{"formula": "MgO2", "sg": "#58", "xc": "r²SCAN", "calculated density [g/cc]": 3.253, "⟨dNN⟩ [angstrom]": 1.676, "length of lattice vector a [angstrom]": 3.819, "cell length b [angstrom]": 4.829, "unit cell dimension c [angstrom]": 3.117, "average Mg-site bond length (8 nearest neighbors) [angstrom]": 2.287, "observed": "MgO2 (Pa-3): density = 3.3 g/cm³"}
{"formula": "LaOH", "sg": "F-43m", "xc": "LDA", "ε(0)": 17}
{"formula": "Na2CuAg3Cl6", "sg": "C2", "xc": "HSE06", "remark": "doubtful: it includes the strain energy of another functional's geometry", "energy relative to the composition-weighted average of CuAgCl2 and NaAgCl2 in their P-4m2 forms [meV per atom]": -1.033}
{"formula": "GaBNP", "sg": "P3m1", "case": "at 8 GPa", "xc": "r²SCAN", "length of lattice vector a [angstrom]": 3.142, "unit cell dimension c [angstrom]": 5.292, "calculated density [g/cc]": 4.607, "⟨dNN⟩ [angstrom]": 1.759, "shortest N–X distance (X in the first shell) [angstrom]": 1.570, "distance from nitrogen to the furthest atom in its first coordination sphere [angstrom]": 1.570}
{"formula": "SrZn3O4", "sg": "#221", "xc": "MACE-MPA-0 (machine-learned potential)", "isotropic aggregate VP [km/s]": 6.268, "vt (polycrystal) [km/s]": 3.442, "ΘD (elastic) [K]": 494.8}
{"formula": "La2AgCuSi2", "sg": "#187", "xc": "r²SCAN", "remark": "doubtful", "resistivity ρ at 300 K [μΩ cm]": 60}
{"formula": "Mg2ZnO3", "sg": "#131", "xc": "GGA-PBEsol", "remark": "without LO-TO splitting", "highest optical phonon frequency at Γ [cm-1]": 690}
{"formula": "TaMoSiC3", "sg": "#156", "xc": "GGA-PBEsol", "ΔHf [eV atom⁻¹]": 0.2}
{"formula": "RuPt2Ag", "sg": "#123", "xc": "optPBE-vdW", "density of states within about 0.2 eV of the Fermi energy [states/eV per atom]": 1.123, "⟨vF⟩ [10⁵ m/s]": 3.347}
{"formula": "LaInO3", "sg": "P63/mmc", "case": "-1% uniaxial strain along [11-20]", "xc": "r²SCAN+SOC", "total energy per atom referenced to zero strain [meV per atom]": 0.669, "axial stress under uniaxial loading (tensile positive) [GPa]": -1.364}
{"formula": "Rh8PdPt", "sg": "P4/m", "xc": "r²SCAN", "ΔHf [eV atom⁻¹]": 0.0}
{"formula": "rhombohedral As2Te3", "xc": "PET-OMAD-S+D3(BJ) (machine-learned potential)", "atomic volume [Å³ per atom]": 25, "observed": "As2Te3 (C2/m): volume = 28.45 Å³/atom (diffraction)"}